DFT results

ZrNbRu₂Co₂ (Imm2) by r²SCAN => density 9.688 g/cm^3, ⟨dNN⟩ 2.592 Å, lattice parameter a 4.877 Å, cell length b 5.033 Å, length of lattice vector c 7.042 Å, Zr-site bond length averaged over the 16 nearest neighbours 2.942 Å
Nb₈Co₄SnSb₃ (Cm) by PBEsol => density 8.858 g/cm^3, ⟨dNN⟩ 2.530 Å, lattice parameter a 10.77 Å, cell length b 7.367 Å, length of lattice vector c 7.685 Å, interaxial angle β in the conventional cell 115.9 °
Pb2GeSiP4 (I-4) by r²SCAN => density 5.706 g/cm^3, ⟨dNN⟩ 2.431 Å, lattice parameter a 6.733 Å, length of lattice vector c 8.204 Å, Pb-site bond length averaged over the 4 nearest neighbours 2.966 Å
C₈H₉NS (P-1) by HSE06+D3 => density 1.289 g/cm^3, ⟨dNN⟩ 1.142 Å, lattice parameter a 6.174 Å, cell length b 7.621 Å, length of lattice vector c 8.534 Å, mean distance between the S site and its first-shell neighbors 1.650 Å
Mn₂Pt₃Ni₂ (R3m) by PBEsol => density 14.42 g/cm^3, ⟨dNN⟩ 2.548 Å, lattice parameter a 2.716 Å, length of lattice vector c 43.93 Å, Mn-site bond length averaged over the 12 nearest neighbours 2.637 Å
BaAg5 (P6/mmm) by r²SCAN => density 8.252 g/cm^3, ⟨dNN⟩ 2.937 Å, lattice parameter a 5.857 Å, length of lattice vector c 4.584 Å, mean distance between the Ag site and its first-shell neighbors 2.875 Å; vs expt.: a = 5.803, c = 4.612 Å (diffraction)
RhCo (Pm-3m) by PBEsol => density 10.77 g/cm^3, ⟨dNN⟩ 2.531 Å, lattice parameter a 2.922 Å, minimum Rh–neighbor distance d_min 2.531 Å
Li₂NaTaSe₂S₂ (Fmm2) by HSE06 => density 3.625 g/cm^3, ⟨dNN⟩ 2.428 Å, lattice parameter a 8.788 Å, cell length b 8.842 Å, length of lattice vector c 10.38 Å, Na-site bond length averaged over the 4 nearest neighbours 2.855 Å
Ru3NiSi4 (R3) by PBEsol => density 7.902 g/cm^3, ⟨dNN⟩ 2.384 Å, lattice parameter a 6.509 Å, length of lattice vector c 8.149 Å, Ru-site bond length averaged over the 13 nearest neighbours 2.658 Å
Au8In3Sn (R3m) by r²SCAN => density 13.65 g/cm^3, ⟨dNN⟩ 2.862 Å, lattice parameter a 5.599 Å, length of lattice vector c 27.41 Å, Au-site bond length averaged over the 6 nearest neighbours 2.799 Å
BeAg₂GeTe₃S (P1) by HSE06 => density 5.638 g/cm^3, ⟨dNN⟩ 2.376 Å, lattice parameter a 6.060 Å, cell length b 6.224 Å, length of lattice vector c 6.967 Å, Ge-site bond length averaged over the 4 nearest neighbours 2.521 Å
HfVSe₂Te₂ (P-3m1) by rev-vdW-DF2 => density 7.314 g/cm^3, ⟨dNN⟩ 2.702 Å, lattice parameter a 3.674 Å, length of lattice vector c 12.48 Å, V-site bond length averaged over the 6 nearest neighbours 2.553 Å